First-principles data

formula & space group & system & theory & remark & result & observed \\
\hline
Al$_{3}$Cu$_{3}$AgPt$_{5}$ & P2/m & (100)-plane biaxial strain: -1% & DFT (PBEsol) & - & average volume per atom 13.7 A^3/atom & - \\
CuO & P42/mmc & - & SevenNet-l3i5 (machine-learned potential) & - & elastic constant C$_{44}$ 11.36 GPa; Poisson's ratio (Hill) 0.424; speed of sound (longitudinal, polycrystalline) 5.343 km s⁻¹; isotropic aggregate V$_{S}$ 1.939 km s⁻¹; Debye characteristic temperature from elastic data 293.6 K & CuO (C2/c): Poisson's ratio 0.31 (polycrystal, measured elastic data extrapolated to full density), Debye temperature 390 K (calorimetric, low-temperature heat capacity) \\
TaSc$_{2}$SbN$_{4}$ & P-6m2 & - & DFT (PBEsol) & - & average DOS within approximately ±0.2 eV of the Fermi level 0.193 states/eV per atom & - \\
InS (indium monosulfide) & P-6m2 & - & PBE+D3(BJ) & - & average volume per atom 26.2 A^3/atom & InS (Pnnm): volume 23.29 Å³/atom (diffraction) \\
L11 PtCu & R-3m & - & EAM (force field) & - & average volume per atom 12.8 A^3/atom & - \\
AlAs & F-43m & on the lattice of AlP & HSE06@PBE & - & theoretical band-gap energy 1.91 eV & unstrained AlAs (F-43m): band gap 2.23 eV (4 K) \\
wurtzite CdSe & P63mc & - & PBE+D3 & - & elastic constant C$_{13}$ 36.50 GPa; elastic constant C$_{33}$ 77.42 GPa; elastic constant C$_{44}$ 11.28 GPa; Poisson's ratio (Hill) 0.379; speed of sound (longitudinal, polycrystalline) 3.476 km s⁻¹; isotropic aggregate V$_{S}$ 1.535 km s⁻¹ & C13 39.26 GPa (wurtzite, single crystal, 298 K, adiabatic), C33 84.3 GPa, C44 13.15 GPa (single crystal, 300 K), Poisson's ratio 0.37, longitudinal speed of sound 3.86 km/s (300 K), transverse speed of sound 1.54 km/s (300 K) \\
Fe$_{2}$Rb$_{4}$Cs$_{2}$O$_{5}$ & C2/m & - & PBE+U & - & net spin moment 0.00 μB/atom & - \\
SnSi$_{4}$C & P3m1 & (0001)-plane biaxial strain: -1.6% & r2SCAN meta-GGA & - & average DOS within approximately ±0.2 eV of the Fermi level 0.213 states/eV per atom; avg. in-plane stress (+ = tension) -2.375 GPa & - \\
LaZn5 & P6/mmm & - & DFT-LDA & - & average DOS within approximately ±0.2 eV of the Fermi level 0.407 states/eV per atom & - \\
PbInLa$_{2}$Si$_{2}$ & Imm2 & - & DFT (PBEsol) & - & average DOS within approximately ±0.2 eV of the Fermi level 0.462 states/eV per atom & - \\
ThCo2 & Fd-3m & - & SevenNet-0 (machine-learned potential) & - & elastic constant C$_{11}$ 121.6 GPa; elastic constant C$_{12}$ 126.1 GPa; elastic constant C$_{44}$ 12.98 GPa & - \\
MnFePd6 & Fm-3m & -1.5% biaxial strain in the (001) plane & r2SCAN meta-GGA & - & average DOS within approximately ±0.2 eV of the Fermi level 0.618 states/eV per atom; maximum local spin moment 4.083 μB & - \\
LaSO & Cmce & -1.5% biaxial strain in the (001) plane & DFT (PBEsol) & - & average volume per atom 18.6 A^3/atom & unstrained LaSO (Cmce): volume 19.43 Å³/atom (diffraction) \\
Ge$_{2}$Ga$_{2}$Se$_{5}$ & P-3m1 & - & rVV10 & - & theoretical band-gap energy 0.00 eV & - \\
GaInAs$_{2}$ & P-4m2 & at the lattice parameters of InGaP$_{2}$ & DFT (PBE) & - & elastic constant C$_{33}$ 121.9 GPa; elastic constant C$_{44}$ 41.45 GPa; Poisson's ratio (Hill) 0.345; speed of sound (longitudinal, polycrystalline) 4.781 km s⁻¹; isotropic aggregate V$_{S}$ 2.323 km s⁻¹; Debye characteristic temperature from elastic data 271.2 K & - \\
Ca2ZrRuO6 & C2/m & - & DFT (PBE) & - & average nearest-neighbor distance at the 12-coordinate Ca site 2.832 angstrom & - \\
GeSnO$_{3}$ & Pm-3m & - & DFT (PBE) & without LO-TO splitting & highest phonon wavenumber at q = 0 (without LO–TO splitting) 688 cm^-1 & - \\
ZnGaAlO4 & R3m & - & DFT (PBEsol) & - & theoretical band-gap energy 1.89 eV & - \\
TaZrC$_{2}$ & P4/mmm & - & DFT (PBEsol) & - & formation energy -0.81 eV per atom & - \\
SnW$_{4}$V$_{4}$Si$_{3}$ & P-43m & at the lattice parameters of V$_{4}$Co$_{4}$SnSi$_{3}$ & DFT (PBE) & - & average DOS within approximately ±0.4 eV of the Fermi level 0.869 states/eV per atom; spin polarization near the Fermi level 0.90 %; maximum local spin moment 1.036 μB & - \\
GaInTe$_{2}$ & - & atomically thin sheet & DFT (PBE) & - & average nearest-neighbor distance 2.676 angstrom; thickness d from the bottommost to the topmost atom 5.320 angstrom; a 7.367 angstrom; average nearest-neighbor distance at the 3-coordinate Te site 2.796 angstrom & - \\
Sn$_{2}$SSe$_{3}$ & P-3m1 & - & optB88-vdW & doubtful & average DOS within approximately ±0.4 eV of the Fermi level 0.464 states/eV per atom & - \\
FeCdBaH$_{6}$ & F-43m & at the lattice parameters of BaSrFeH$_{6}$ & DFT (PBEsol) & without LO-TO splitting & highest phonon wavenumber at q = 0 (without LO–TO splitting) 1669 cm^-1 & - \\
Ni$_{2}$PtFe$_{4}$ & R-3m & - & EAM (force field) & - & lowest optical phonon frequency at Γ (imaginary shown as negative) 117.8 cm^-1 & - \\
Ga$_{3}$AlO$_{6}$ & Cm & uniaxial strain ε = +1% along [001] & DFT (PBE) & - & first-shell Ga bond distance (max.) 2.104 angstrom; average transverse strain -0.310 % & - \\
Rb$_{2}$CO$_{3}$ (rubidium carbonate) & P6$_{3}$/mcm & - & DFT (PBEsol) & - & average volume per atom 17.0 A^3/atom & Rb2CO3 (P21/c): volume 17.98 Å³/atom (diffraction) \\
Ta$_{5}$ZrC$_{6}$ & C2/m & - & DFT (PBE) & - & average DOS within approximately ±0.4 eV of the Fermi level 0.309 states/eV per atom & - \\
Ti$_{3}$HfSi$_{4}$ & Pmmm & - & DFT-LDA & - & average volume per atom 14.5 A^3/atom & - \\
1T-titanium ditelluride & - & at the lattice parameters of ZrTe$_{2}$ & DFT-LDA & - & average DOS within approximately ±0.2 eV of the Fermi level 0.491 states/eV per atom; average Fermi velocity 3.706 10⁵ m/s & - \\
Ru$_{3}$TiO$_{8}$ & Immm & (001)-plane biaxial strain: +1.6% & r2SCAN meta-GGA & - & theoretical band-gap energy 0.00 eV & - \\
Ga2NP & P3m1 & - & DFT (PBE) & - & average volume per atom 16.1 A^3/atom & - \\